DFT results

When A15 V3Sn is calculated with vdW-DF-cx, the energy of formation is -0.10 eV/atom. In experiments on V3Sn (Pm-3n), the formation enthalpy is -66.9 kJ/mol (cubic, 298 K).
When GdNi in Cmcm is calculated with B3LYP, the energy of formation is -0.49 eV/atom. Experiment gives it a formation enthalpy of -60 kJ/mol (by direct synthesis calorimetry).
We ran B3LYP on zirconium triiodide in Pmmn, #59 (remark: it relaxed far from the starting structure) and found that its energy of formation is -1.18 eV/atom. Experiment gives ZrI3 (phase not stated) a formation enthalpy of -397.48 kJ/mol, or -1.0299 eV/atom (298 K).
We ran rVV10 on cubic Laves phase GdRh2 and found that its energy of formation is -0.72 eV/atom. In experiments on GdRh2 (Fd-3m), the formation enthalpy is -196 kJ/mol, or -0.678 eV per atom (give or take 0.017, by direct synthesis calorimetry).
We ran DFT (PBE) on half-Heusler HfPdSn and found that its energy of formation is -0.71 eV/atom.
When orthorhombic palladium diselenide is calculated with HSEsol, the energy of formation is -0.42 eV/atom.
When CrS in C2/c is calculated with PBE+D3 (remark: D3 may have made this false), the energy of formation is -0.65 eV/atom. When it is measured, the formation enthalpy is -155.65 kJ/mol (monoclinic, 298 K).
When β-potassium hexafluoroaluminate is calculated with r2SCAN-L, the energy of formation is -3.29 eV/atom. Measurements on K3AlF6 (I41/a) find a formation enthalpy of -3358.1 kJ/mol.
When rhombohedral Bi2Se3 in R-3m is calculated with RPBE (remark: it relaxed far from the starting structure), the energy of formation is -0.36 eV/atom. Experiment gives Bi2Se3 (R-3m) a formation enthalpy of -140.2 kJ/mol (298 K).
We ran HSE06+D3 on NaCl-type sodium hydride and found that its energy of formation is -0.31 eV/atom. Measurements on it find a formation enthalpy of -13.8 kcal/mol, or -0.299 eV/atom (rock-salt, 298 K).
When B2 ScAl in Pm-3m, #221 is calculated with BLYP, the energy of formation is -0.46 eV/atom.
When defect chalcopyrite mercury gallium selenide in I-4, #82 is calculated with HSE06 hybrid DFT, the energy of formation is -0.62 eV/atom.
When C15 LaRh2 in Fd-3m, #227 is calculated with B3LYP, the energy of formation is -0.89 eV/atom.
We ran rev-vdW-DF2 on La2O2(SO4) in C2/c and found that its energy of formation is -2.86 eV/atom.
We ran vdW-DF3-opt2 on rubidium metaborate in R-3c, #167 and found that its energy of formation is -2.41 eV/atom. When it is measured, the formation enthalpy is -971 kJ/mol (298 K).
We ran r2SCAN+D4 on rocksalt lead telluride and found that its energy of formation is -0.50 eV/atom. In experiments on it, the formation enthalpy is -73.2 kJ/mol (B1, 298 K).
When Pd2Ga in Pnma, #62 is calculated with vdW-DF2, the energy of formation is -0.47 eV/atom. When Pd2Ga (Pnma) is measured, the formation enthalpy is -193.2 kJ/mol (powder, direct synthesis calorimetry).
We ran vdW-DF2 on 1:2 ordered perovskite barium magnesium tantalate and found that its energy of formation is -3.38 eV/atom.
When SbAs in R3m is calculated with r2SCAN+D4, the energy of formation is -0.01 eV/atom.
We ran OFR2 on α-iron tetraphosphide and found that its energy of formation is -0.41 eV/atom.
We ran vdW-DF2 on Pb3(B3O7)(NO3) in Pnma, #62 and found that its energy of formation is -1.77 eV/atom.
We ran B3LYP on L12 LaPd3 in Pm-3m and found that its energy of formation is -1.03 eV/atom.
When cubic lithium sulfide is calculated with PBE0, the energy of formation is -1.47 eV/atom. When it is measured, the formation enthalpy is -441.4 kJ/mol (298 K).
When cubic barium stannate is calculated with revPBE+D3, the energy of formation is -2.23 eV/atom.